Computed values

formula & space group & case & functional & remark & computed bandgap [eV] & experimental value \\
\hline
Ga₂TeSe & C2/m & nanosheet, 1L nanosheet & HSE06+D3(BJ) & - & 2.31 & GaTe0.5Se0.5 (alloy, monoclinic, C2/m): band gap 1.8 eV (nanostructure, photoluminescence) \\
InGaB2As4 & P1 & (010) surface, 3.7 Å film & DFT-HSE06 & - & 1.89 & - \\
AuAlS₂(001) & C2/c & 8.8 Å slab & HSE12s & - & 2.93 & - \\
A-lanthanum(III) oxide(10-11) & - & 5.9 Å slab & DFT-PBEsol & - & 1.89 & bulk La2O3 (P-3m1): band gap 6.0 eV \\
barium metatantalate(11-20) & P-31m & 10.7 Å slab & BEEF-vdW & - & 4.10 & bulk BaTa2O6 (orthorhombic): band gap 4.1 eV \\
LaRhGeO(100) & P4/nmm & 4.1 Å slab & DFT-HSE06 & doubtful: the k-points may have missed a band edge, or a crossing of bands & 0.82 & - \\
BaRh₂In(11-20) & R-3m & 11.5 Å slab & HISS & - & 0.00 & - \\
MnP-type palladium monosilicide & - & - & DFT-PBEsol & - & 0.00 & band gap 0 eV (B31, a metal, no gap) \\
SrAuAs(11-20) & P6₃/mmc & 8.9 Å slab & HISS & - & 1.11 & - \\
W₇Ag(010) & Cmmm & 8.9 Å slab & DFT-PBEsol & - & 0.00 & - \\
ZrO2 & - & (110) film, about 7 Å thick, with S for the outermost O & mBEEF & doubtful: so small a gap may close between the k-points & 0.03 & - \\
Ti₂Ru(010) & Cmcm & 13.2 Å slab & DFT-HSE06 & - & 0.00 & - \\
La₃NiSi₃(010) & Imm2 & 10.8 Å slab & DFT-HSE06 & - & 0.00 & - \\
ruthenium metal(10-11) & - & 8.2 Å slab & DFT-r2SCAN & - & 0.00 & bulk Ru (P63/mmc): band gap 0 eV (a metal, no gap) \\
SrAgZnSi₂ & I-4m2 & - & HSE03 & - & 0.00 & - \\
Ge₂STe(010) & P2₁/m & 8.0 Å slab & HISS & - & 1.11 & - \\